Ni2GeNb [Pmmn] | DFT (PBE) | average volume per atom: 14 A^3/atom
TlNaF2 [R-3m] | r2SCAN+D3(BJ) | average volume per atom: 16 A^3/atom
α-PbMgNa₂ | DFT (PBEsol) | average volume per atom: 28 A^3/atom [observed: volume 28.75 Å³/atom (293 K, diffraction)]
Ru4PdNi3Si4 [Pm] | r2SCAN meta-GGA | average volume per atom: 12 A^3/atom